Calculated properties

| crystal | space group | case | lab value | method | remark | result |
|---|---|---|---|---|---|---|
| Ca4SeS2Te | Pmmm | - | - | hybrid DFT (HSE06) | - | volume 26.3 Å3/atom |
| ScLaAl2Si2 | P-3m1 | - | - | DFT (PBEsol) | without LO-TO splitting | highest-frequency Γ mode without LO–TO splitting 443 cm^-1 |
| Ca4N2ClI | P-6m2 | -2% uniaxial strain along [11-20] | - | DFT (PBEsol) | - | calculated energy band gap 2.06 eV |
| Mg4SnSb | P4/mmm | - | - | DFT (LDA) | - | volume 25.0 Å3/atom |
| LaSc2Al3N6 | P3m1 | - | - | DFT (PBEsol) | - | DOS near EF (about ±0.4 eV) 0.214 states/eV per atom |
| ordered Fe2As0.5P0.5 | Imma | - | - | DFT (PBEsol) | not the ground state; doubtful: it relaxed to a cell whose proportions differ from the given one's by over 8% | volume 11.5 Å3/atom |
| YScIn2N4 | Pmm2 | -1% uniaxial strain along [001] | - | MS1 | - | energy relative to the unstrained structure 1.425 meV per atom; σ (uniaxial, tension positive) -2.920 GPa |
| wurtzite cadmium sulfide | P63mc | - | band gap 2.42 eV | hybrid DFT (HSE06) | - | calculated energy band gap 2.23 eV |
| KHfF5 | Immm | - | - | DFT (LDA) | - | volume 18.4 Å3/atom |
| MnMo2Al3 | Cmmm | - | - | MS1 | not the ground state | DOS near EF (about ±0.4 eV) 0.631 states/eV per atom; largest local magnetic moment (spin contribution) 2.552 μB |
| Ag2CuSiS4 | I-4 | - | - | hybrid DFT (HSE06) | - | DOS near EF (about ±0.2 eV) 0.715 states/eV per atom |
| LiGeP | R3m | - | - | hybrid DFT (HSE06) | - | volume 18.8 Å3/atom |
| K2NaTiOF5 | I4mm | - | - | WC | - | calculated energy band gap 4.20 eV |
| Ti3In | P4/mmm | - | - | DFT (r2SCAN) | - | DOS near EF (about ±0.2 eV) 0.904 states/eV per atom; average vF 2.656 10⁵ m/s; Drude plasma energy ħω_p averaged over directions 3.756 eV; Drude plasma frequency for light polarized in the basal plane 3.990 eV; intraband plasma energy for polarisation parallel to the c axis 3.238 eV; directionally averaged resistivity–mean free path product 13.03 10⁻¹⁶ Ω m² |
| wurtzite BAs | P63mc | at 16 GPa | BAs (zinc blende, F-43m) at ambient pressure: highest zone-centre phonon 698 cm⁻¹ (single crystal, 294 K, Raman spectroscopy) | DFT (r2SCAN) | without LO-TO splitting | highest-frequency Γ mode without LO–TO splitting 793 cm^-1 |
| PbRhCl6 | R-3m | - | - | DFT (r2SCAN) | - | lowest Γ-point phonon frequency excluding acoustic modes (imaginary reported as negative) -30.82 cm^-1 |